- W2GeSi3 (space group Amm2), +2% [100] uniaxial strain: MACE-MPA-0 (machine-learned potential) energy difference ΔE with respect to the unstrained lattice 8.655 meV per atom, uniaxial stress (tension positive) 9.829 GPa
- scandium gallium aluminum oxide ScGa2AlO6 (space group R3): SevenNet-l3i5 (machine-learned potential) G_VRH 84.16 GPa, Young's modulus (Voigt–Reuss–Hill average) 220.1 GPa, elastic modulus C11 335.2 GPa, elastic modulus C12 156.0 GPa, elastic modulus C13 111.4 GPa, elastic modulus C33 298.3 GPa
- anatase (titania), shear strain of +4.5% between the [110] and [001] directions: DFT (PBE) energy difference ΔE with respect to the unstrained lattice 2.749 meV per atom, shearing stress 1.752 GPa
- cubic SrTiO3 (space group Pm-3m), -4.5% biaxial strain in the (001) plane: WC energy difference ΔE with respect to the unstrained lattice 69.39 meV per atom, ⟨σ_∥⟩ (tension positive) -22.79 GPa
- MgGe2WO5 (space group P3m1): vdW-DF-cx (remark: doubtful) average DOS within approximately ±0.2 eV of the Fermi level 0.385 states/eV per atom
- Ba2SnTiO6 (space group P4/mmm), -3% biaxial strain in the (001) plane: DFT (PBE) calculated energy band gap 1.84 eV
- gallium(III) phosphide (space group R-3m): GFN1-xTB (tight binding) B_0 60 GPa [experiment: GaP (F-43m): bulk modulus = 88.2 GPa (300 K, from measured elastic constants)]
- epsilon-InSe (space group P-6m2), -2% biaxial strain in the (0001) plane: PBE+D3(BJ) energy difference ΔE with respect to the unstrained lattice 6.508 meV per atom, ⟨σ_∥⟩ (tension positive) -1.671 GPa
- BiSbTe3 (space group R3m): MACE-MPA-0 (machine-learned potential) (remark: doubtful: it includes the strain energy of another functional's geometry) ΔE_f -0.21 eV/atom
- B3 magnesium sulphide, -0.75% [111] uniaxial strain: HSE06@PBE calculated energy band gap 4.44 eV
- Hf2Ti3VN6 (space group Cm), +1% uniaxial strain along [001]: DFT (PBEsol) distance from Hf to its farthest first-shell neighbor 2.242 Å, mean transverse strain ε_trans -0.241 %
- magnesium mercury selenide MgHgSe2 (space group P3m1), -0.75% [1-100] uniaxial strain: DFT (PBEsol) energy difference ΔE with respect to the unstrained lattice 0.199 meV per atom, uniaxial stress (tension positive) -0.295 GPa